First-principles data

With HSE06, we obtain for Al4N3Sb (space group Pmm2) (on the lattice of Al4N3As) a softest optical mode frequency at q = 0 (negative if unstable) of 117.3 cm⁻¹. With HSE06, we obtain for Ta4Mo (space group R-3m) a ΔHf of -0.09 eV/atom. Calculations on Be3ZnSe4 (space group P-43m) (pressure: 2.5 GPa) with DD-RSH-CAM yield a computed band gap of 3.96 eV. With r2SCAN, we obtain for CoBiSe (space group Pmn21) (remark: without LO-TO splitting) a highest optical phonon frequency at Γ of 253 cm⁻¹. Calculations on Cs6OS2 (space group P-3m1) with r2SCAN+D4 yield a computed band gap of 2.53 eV. With r2SCAN, we obtain for Ba2MgCrO6 (space group Fm-3m) (remark: without LO-TO splitting) a highest optical phonon frequency at Γ of 721 cm⁻¹. With GAM, we obtain for Ti6Al2C (space group P-62m) a ΔHf of -0.27 eV/atom. Calculations on TaAgInSn (space group Pmmm) with OFR2 yield a volume of 19.3 Å³/atom. Calculations on Ti2CSi MAX phase with SCAN yield a computed band gap of 0.00 eV. With rVV10, we obtain for SnTeH2 (space group R-3m) a mean density of states in a window of roughly ±0.2 eV centred on EF of 0.383 states/eV per atom. With LDA, we obtain for Rh2CoAl3 (space group P4/mmm) a magnetic moment of 0.00 μB per atom. Calculations on Y2Mn2Ga (space group Cmmm) with MACE-MPA-0 (machine-learned potential) yield a volume of 20.3 Å³/atom. With PBEsol, we obtain for CsGeO6I (space group P312) a volume of 16.8 Å³/atom. Calculations on Ca2Cd2AsS2Cl (space group Imm2) with r2SCAN (remark: without LO-TO splitting) yield a highest optical phonon frequency at Γ of 362 cm⁻¹. With HSE06, we obtain for ordered HgS0.2Te0.8 (space group Imm2) a computed band gap of 0.00 eV. Calculations on Nb3AsN (space group Pm-3m) with MACE-MPA-0 (machine-learned potential) yield a ΔHf of -0.49 eV/atom. With PBEsol, we obtain for SrY2Se4 (space group Fd-3m) an isotropic shear modulus μ (Hill approximation) of 6.36 GPa, a Hill-averaged Young's modulus of 18.30 GPa, a C11 of 50.88 GPa, a C12 of 48.76 GPa and a C44 of 16.49 GPa. With PBEsol, we obtain for In2GaP2As (space group I-4m2) (biaxially strained by -1.5% in the (001) plane) (remark: without LO-TO splitting) a highest optical phonon frequency at Γ of 336 cm⁻¹. Calculations on GaPOSe2S (space group P1) with PBEsol yield a mean electronic dielectric constant ε∞ of 5.826 and a long-wavelength refractive index n∞ averaged over polarisation directions of 2.414. With r2SCAN, we obtain for cubic indium monophosphide (space group F-43m) ([001]–[110] shear strain: +1.8%) a softest optical mode frequency at q = 0 (negative if unstable) of 294.1 cm⁻¹. Calculations on RaSrSTe (space group R3m) (on the lattice of BaSrSTe) with r2SCAN yield a computed band gap of 2.03 eV. With PBEsol, we obtain for CsLi2BiBr6 (space group R-3) (-1% biaxial strain in the (10-10) plane) a softest optical mode frequency at q = 0 (negative if unstable) of 31.76 cm⁻¹, a mean electronic dielectric constant ε∞ of 3.374 and a long-wavelength refractive index n∞ averaged over polarisation directions of 1.837. Calculations on Sn2GeSSe5 (space group P3m1) with r2SCAN (remark: doubtful: the gap is so narrow that the bands may be inverted) yield a conduction-band effective mass of 0.43 m0. With PBEsol on HSE06 bands + SOC, we obtain for AlBN2 (space group Pm) (biaxially strained by -0.75% in the (100) plane) (remark: doubtful) an electron mobility perpendicular to the strained plane at 300 K of 94.24 cm²/Vs. Calculations on ordered Mg0.5Cd0.5PtIn (space group P-4m2) (biaxially strained by +1% in the (001) plane) with HSE06 (remark: doubtful) yield a strain-induced change in total energy of 1.127 meV per atom. With PBEsol, we obtain for RuPdGe2 (space group P4/mmm) (remark: without LO-TO splitting) a highest optical phonon frequency at Γ of 240 cm⁻¹. With PET-MAD-S 1.6+D3(BJ) (machine-learned potential), we obtain for AlTe (space group C2/m) a volume of 31.3 Å³/atom. With LAK, we obtain for TaPt3 (space group Pm-3m) a volume of 16.2 Å³/atom. Measurements on TaPt3 (Pmmn) find a volume of 15.39 Å³/atom (diffraction). Calculations on KCa2InCl6 (space group R3) with PBEsol yield a bulk modulus of 25 GPa. With HSE06, we obtain for aluminum orthoniobate (space group F-43m) a volume of 23.4 Å³/atom. Calculations on Al3Zn5P4 (space group Cm) with r2SCAN yield a volume of 16.3 Å³/atom. Calculations on LiBeP (space group F-43m) with QSGW yield a computed minimum direct energy gap of 4.195 eV.